Calculated properties

In8N3As5 (space group Pmm2), neutral In vacancy (site 5 of 5), 32-atom cell by r²SCAN+D3(BJ) => calculated HOMO-LUMO energy gap ΔEHL 0.000 eV
MgPd2Ga (space group P63/mmc), Sn substituting for Ga, 1 in 8 by HSE06 (remark: doubtful: it includes the strain energy of another functional's geometry) => substitution energy E_sub 0.31 eV
As2 P1 Pd8 (space group C2/m), (100) face, 13.5 Å thick by HSE06 => mean density of states in a window of roughly ±0.2 eV centred on EF 0.338 states/eV per atom
strontium magnesium diphosphate (space group C2) by AM05 => average volume per atom 12.3 Å³ per atom [measured: SrMgP2O7 (P21/c): volume 12.72 Å³/atom (293 K, diffraction)]